Simulation summary

CuMoO4 (C2/c); TPSS; magnetic moment: 0.17 μB/atom
F6 Na1 Rh1 (R3̄), -0.5% isotropic strain within the (0001) plane; DFT (r2SCAN); magnetic moment: 0.25 μB/atom
Mn6CN2 (P-31m), at 10 GPa; rev-vdW-DF2+SOC; magnetic moment: 1.05 μB/atom
SrMnBi2 (I-4m2), at 3 GPa; r²SCANh; magnetic moment: 0.00 μB/atom
Mn1 Pd1 (P4/mmm), +1% isotropic strain within the (001) plane; DFT (LDA) (remark: not the ground state); magnetic moment: 2.10 μB/atom
Cs1 Fe1 Mn1 O6 (P312); hybrid DFT (HSE06); magnetic moment: 0.44 μB/atom
Fe3 N1 (P6̄m2); HLE17; magnetic moment: 1.65 μB/atom [expt.: Fe3 N1 (P6322): saturation moment per atom 1.51 μB (average per Fe atom)]
Ni7 W1 (I4/mmm), cell parameters taken from WPd₇; DFT-PBEsol; magnetic moment: 0.20 μB/atom
B1 Co2 (Fddd), AFM stacking of FM (100) layers; DFT (r2SCAN); magnetic moment: 0.00 μB/atom [expt.: B1 Co2 (I4/mcm): net moment 0.54 μB/atom (at a low temperature, by magnetometry, on a single crystal)]
Cu1 Mn1 Sc4 Se8 (R3m); DFT (r2SCAN); magnetic moment: 0.29 μB/atom
Fe1 Pt5 (P4/mmm), 120° spin spiral; AM05; magnetic moment: 0.00 μB/atom
Fe4 Ti1 Zn1 (F4̄3m), +1.6% isotropic strain within the (110) plane; mBEEF (remark: doubtful); magnetic moment: 1.09 μB/atom
B2 Fe3 In2 (Cmmm); DFT-PBEsol; magnetic moment: 0.58 μB/atom
B2 Co1 O6 Sr2 (C2/m); hybrid DFT (HSE06); magnetic moment: 0.27 μB/atom
Co2 Sn1 (P6₃/mmc); DFT (r2SCAN); magnetic moment: 0.79 μB/atom [expt.: saturation moment per atom 0.2667 μB (polycrystal, 10 K, magnetometry)]
Co1 Cr4 Ir1 Si2 (P4̄m2); PBEsol+SOC (remark: doubtful); magnetic moment: 0.25 μB/atom